DFT results

## Ni2HfTiO6 (space group R3, rhombohedral), +1.6% biaxial strain in the (0001) plane, other dimensions held
r2SCAN meta-GGA results
largest spin moment on one atom: 1.671 μB

## LaLuY2O6 (space group P3m1, trigonal), -2.25% biaxial strain in the (0001) plane
PW91 results
theoretical band gap: 3.75 eV

## D03 Fe3Ga (space group Fm-3m, cubic)
DFT (PBEsol) results
lattice constant a: 5.668 Å
density: 8.656 g/cm³
mean distance to the nearest neighbour: 2.454 Å
observed: a = 5.812 Å

## La2FeAlO6 (space group R-3, rhombohedral), -3% biaxial strain in the (0001) plane
SevenNet-l3i5 (machine-learned potential) results
energy relative to the unstrained cell: 19.64 meV/atom
mean in-plane stress, positive in tension: -10.05 GPa

## Lu3TaO7 (space group Cmmm, orthorhombic)
DFT (PBE) results
remark: doubtful
hole mass (harmonic mean over directions): 0.733 m_e

## GeSi11 (space group P3m1, trigonal)
rVV10 results
hole mass (harmonic mean over directions): 0.220 m_e

## dimanganese silicate (space group Fd-3m, cubic)
rSCAN results
remark: not the ground state
magnetic moment: 1.43 μB/atom

## barium aluminum tantalate (space group P4/mmm, tetragonal)
DFT (PBEsol) results
remark: doubtful: it includes the strain energy of another functional's geometry
formation energy: -3.03 eV/atom

## Mn3ZnN (space group Pm-3m, cubic), -2% biaxial strain in the (001) plane
DFT (PBE) results
magnetic moment: 0.74 μB/atom

## Fe2PtNi (space group Pmmm, orthorhombic)
EAM (force field) results
shear modulus (Hill average): 42.69 GPa
Young's modulus (Hill average): 118.0 GPa
Poisson's ratio (Hill average): 0.382
longitudinal speed of sound in a polycrystal: 4.177 km/s
transverse speed of sound in a polycrystal: 1.824 km/s
elastic Debye temperature: 269.2 K

## rhombohedral GeSe (space group R3m)
DFT (PBE) results
elastic constant C33: 36.00 GPa
elastic constant C44: 28.60 GPa
Poisson's ratio (Hill average): 0.219
longitudinal speed of sound in a polycrystal: 3.616 km/s
transverse speed of sound in a polycrystal: 2.169 km/s
elastic Debye temperature: 249.5 K

## tungstia (space group P-42_1m, tetragonal)
PET-MAD-S 1.6 (machine-learned potential) results
volume: 13.9 Å³/atom
observed: WO3 (P21/c): volume 13.22 Å³/atom (diffraction)

## WMoS2Se2 (space group Cm), -0.5% biaxial strain in the (100) plane
GFN1-xTB (tight binding) results
theoretical band gap: 0.97 eV
observed: WMoS2Se2 (alloy, P63/mmc): optical gap 1.74 eV (nanostructure, UV-Vis absorbance)

## LaYCu2Sb4 (space group P4mm), -1.2% biaxial strain in the (110) plane
DFT (PBEsol) results
density of states within about 0.2 eV of the Fermi level: 0.311 states/eV per atom
mean in-plane stress, positive in tension: -1.962 GPa

## lutetium scandium oxide (space group P3m1, trigonal)
LAK results
lowest optical phonon at the zone centre (negative if imaginary): 161.6 cm⁻¹

## Sr2ZrRuO6 (space group I4/m, tetragonal), +3.6% biaxial strain in the (001) plane
WC results
magnetic moment: 0.20 μB/atom

## SnPtSe4 (space group C2/m, monoclinic)
DFT (PBE) results
remark: doubtful: it includes the strain energy of another functional's geometry
formation energy: -0.35 eV/atom

## TiPdSi (space group F-43m, cubic)
PET-OMat-S (machine-learned potential) results
volume: 16.9 Å³/atom

## CuAu-ordered AISe, +3% biaxial strain in the (110) plane, other dimensions held
MACE-MPA-0+D3(BJ) (machine-learned potential) results
energy relative to the unstrained cell: 14.49 meV/atom
mean in-plane stress, positive in tension: 2.601 GPa

## ScYO3 (space group Cm, monoclinic)
r2SCAN meta-GGA results
mean distance from the Y site to its first shell of neighbours: 2.233 Å

## CuNbO3 (space group R-3c)
PBE+D2 results
remark: doubtful: it includes the strain energy of another functional's geometry
formation energy: -1.96 eV/atom

## SiGeP2O (space group P2_1, monoclinic), +1.5% biaxial strain in the (010) plane, other dimensions held
DFT (PBEsol) results
theoretical band gap: 1.13 eV

## CoPtSi2 (space group P2_1, monoclinic)
WC results
remark: doubtful: it includes the strain energy of another functional's geometry
formation energy: -0.47 eV/atom

## h-boron nitride (space group P6_3/mmc, hexagonal), -0.75% uniaxial strain along [0001]
DFT-LDA results
electron effective mass: 0.50 m_e